## Rb4Ge(P2Se6)2 (No. 29)
HSEsol results
ΔHf: -0.63 eV/atom

## cubic gadolinium(III) oxide
vdW-DF3-opt2 results
ΔHf: -3.68 eV/atom
experiment: formation enthalpy = -1818 kJ/mol

## β-Ge3N4 (P63/m)
HSE06 hybrid DFT results
ΔHf: -0.10 eV/atom
experiment: Ge3N4 (phase not stated): formation enthalpy = -67 kJ/mol (298 K)

## alpha-Sr3(PO4)2 (R-3m)
HSEsol results
ΔHf: -3.11 eV/atom
experiment: formation enthalpy = -985.4 kcal/mol (298 K)

## beta-ferrous selenide (No. 129)
r2SCAN+D4 results
ΔHf: -0.40 eV/atom
experiment: formation enthalpy = -69 kJ/mol, or -0.358 eV/atom (298 K)

## Cr3C2 (Pnma)
PBE0 results
ΔHf: 0.30 eV/atom
experiment: formation enthalpy = -21.008 kcal/mol (298 K)

## TlAsS2 (No. 14)
r2SCAN, corrected for spin-orbit coupling results
ΔHf: -0.30 eV/atom

## barium manganese fluoride (No. 36)
r2SCANh results
ΔHf: -3.63 eV/atom

## cubic lanthanum dihydride
PBE0 results
ΔHf: -0.75 eV/atom
experiment: formation enthalpy = -48.3 kcal/mol (298 K)

## green phase Y211
HSE06+D3 results
ΔHf: -2.95 eV/atom
experiment: formation enthalpy = -2656 kJ/mol (orthorhombic Pnma, 298 K, dissolution calorimetry)

## grossular garnet Ca3Al2Si3O12
DFT (PBE) results
ΔHf: -3.01 eV/atom
experiment: formation enthalpy = -6640 kJ/mol (grossular, 298 K)

## GdPd3 (Pm-3m)
vdW-DF2 results
ΔHf: -0.89 eV/atom
experiment: formation enthalpy = -319 kJ/mol (powder, direct synthesis calorimetry)

## ZnMn2O4 (I41/amd)
revTPSS results
ΔHf: -1.64 eV/atom
experiment: formation enthalpy = -1337 kJ/mol (hetaerolite, 298.15 K)

## Sr4V2O4(Se2O5)(SeO3)4 (No. 43)
LAK results
ΔHf: -1.96 eV/atom

## eta-TiNi3
r2SCAN+D3 results
ΔHf: -0.48 eV/atom
experiment: formation enthalpy = -140.3 kJ/mol

## tetragonal yttrium orthophosphate
r2SCAN+D4 results
ΔHf: -3.35 eV/atom

## C15 LuRh2 (No. 227)
rVV10 results
ΔHf: -0.72 eV/atom

## orthorhombic silicon diselenide
DFT (PBE) results
ΔHf: -0.46 eV/atom
experiment: formation enthalpy = -180 kJ/mol (298 K, thermochemical tables)

## delta-AuSn
PET-OMATPES (a learned potential that was trained on r2SCAN), at its own relaxed structure and not DFT's results
ΔHf: -0.12 eV/atom
experiment: formation enthalpy = -30.5 kJ/mol (at 273 K, by metal solution calorimetry)

## sodium bromate (No. 198)
r2SCAN+D4 results
ΔHf: -0.64 eV/atom
experiment: formation enthalpy = -342.7 kJ/mol, or -0.7104 eV/atom (single crystal)

## sulvanite copper niobium selenide
vdW-DF2 results
ΔHf: -0.53 eV/atom

## CsCl-type zirconium cobalt
MACE-MPA-0 (a learned potential that was trained on PBE), at its own relaxed structure and not DFT's results
ΔHf: -0.28 eV/atom
experiment: formation enthalpy = -71.6 kJ/mol (298 K, direct synthesis calorimetry)

## D022 niobium trialuminide
vdW-DF3-opt2 results
ΔHf: -0.42 eV/atom

## beryllium iodide (No. 142)
HSE06, corrected for spin-orbit coupling results
remark: it relaxed far from the starting structure
ΔHf: -0.67 eV/atom
experiment: BeI2 (phase not stated): formation enthalpy = -189 kJ/mol (298 K)

## CaPtO3 (No. 63)
r2SCAN meta-GGA results
ΔHf: -1.79 eV/atom

## Zr2Co (No. 140)
revTPSS results
ΔHf: -0.25 eV/atom
experiment: formation enthalpy = -79.19 kJ/mol (298 K, direct synthesis calorimetry)

## AlB2-type zirconium diboride
HSE06+D3 results
ΔHf: -1.21 eV/atom
experiment: formation enthalpy = -323 kJ/mol (298 K, oxygen bomb calorimetry)

## L12 TaRh3 (No. 221)
HSE06 hybrid DFT results
ΔHf: -0.77 eV/atom

## LaB6 (Pm-3m)
r2SCAN0 results
ΔHf: -0.64 eV/atom
experiment: formation enthalpy = -400.4 kJ/mol (298 K, solution calorimetry in Pt)

## lithium zinc phosphide (No. 216)
SCAN results
ΔHf: -0.63 eV/atom

## nickel orthotellurate (No. 146)
BEEF-vdW results
ΔHf: -0.82 eV/atom
experiment: formation enthalpy = -1265 kJ/mol (powder, 298 K, transpiration vapour pressure)

## orthorhombic europium trifluoride
r2SCANh results
ΔHf: -4.07 eV/atom
experiment: formation enthalpy = -1584 kJ/mol